DFT results

Compound	Space group	System	Theory	Remark	V/N [Å³ per atom]	lab value
In2GaBSb4	Pmm2, orthorhombic	-	LDA	-	27.5	-
intermetallic Pt3Cu2	R-3m, rhombohedral	at 16 GPa	HSEsol	-	12.9	-
ordered Ba0.25Sr0.75Al2	P3m1, trigonal	-	PET-OMat-S (machine-learned potential)	-	24.5	-
ordered Hf0.5Ti1.5Zr2N	Fmmm, orthorhombic	-	PET-MAD-S 1.6 (machine-learned potential)	-	16.9	-
indium gallium antimonide (InGa5Sb6)	P-4m2, tetragonal	-	r2SCAN	-	29.8	-
NaBeN	Cmce	-	PET-OMat-S (machine-learned potential)	-	11.2	-
Zr3C2P	P63/mmc, hexagonal	-	PET-MAD-S 1.6 (machine-learned potential)	-	14.9	-
intermetallic Sc3ZnAlIn	I4/mmm, tetragonal	-	r2SCAN	-	20.0	-
Ba2V2Se2OF2	I4/mmm	-0.75% uniaxial strain along [100]	HSE06	not the ground state	19.4	-
ordered Mg0.25Cd0.25Zn0.5Te0.5Se0.5	C2, monoclinic	-	PET-OMAD-S (machine-learned potential)	-	27.6	-
YRh2Sn	I4/mmm	-	r2SCAN	-	18.0	-
intermetallic CoPdSn4	P4/mmm, tetragonal	-	HSE03	-	20.8	-
intermetallic BaGaBi	P3m1, trigonal	-	r2SCAN	-	34.0	-
thallium vanadium selenide (Tl3VSe4)	I-43m, cubic	-	r2SCAN+SOC	-	29.7	-
Ga5SbAs4	I-4	-	HISS	-	23.5	-
intermetallic Ba4Cd	I4/m, tetragonal	-	PBEsol	-	48.7	-
Ti3Bi2	R-3m	-	LDA	-	20.1	-
half-Heusler ErPtBi	-	-	PBEsol	-	24.6	-
intermetallic Mg2Rh3In	Cmmm, orthorhombic	-1.5% uniaxial strain along [100]	HSE06	-	15.2	-
ordered In0.5Ga0.5S	Pmn21, orthorhombic	-1.6% uniaxial strain along [010]	r2SCAN	-	23.1	-
Na2ZnSnSTe3	Cm, monoclinic	-	PET-OMat-S (machine-learned potential)	-	33.9	-
magnesium selenide (MgSe)	Cmc21, orthorhombic	-	PBEsol	-	26.1	-
potassium lithium strontium phosphide (K2Li2SrP2)	R-3m, rhombohedral	-	PBEsol	-	29.6	-
Au2Ag2In	C2/m	-	r2SCAN+SOC	-	18.0	-
ordered CdS0.5Se0.5	Cm, monoclinic	-	Stillinger-Weber (force field)	-	26.2	-
Mo2SSe2Te	Pm	-2% biaxial strain in the (001) plane	LDA	-	19.4	-
calcium gold aluminum silicide (CaAuAlSi2)	I-4m2, tetragonal	-	MACE-MPA-0 (machine-learned potential)	doubtful: it relaxed to a cell whose proportions differ from the given one's by over 8%	18.3	-
SrLu2S2H4	I4/mmm, tetragonal	+1% uniaxial strain along [100]	PBEsol	-	14.1	-
SeO2	Fdd2, orthorhombic	-	r2SCAN	-	14.0	SeO2 (P42/mbc): volume 14.58 Å³/atom (139 K, diffraction)
ordered Mg0.25Hg0.75S0.5Se0.5	R3m, rhombohedral	-	PBEsol	-	26.4	-
Co2SiGe2	P-3m1, trigonal	-	PBEsol	-	12.8	-
Ba3N2	R-3c	-	MS1	-	26.4	-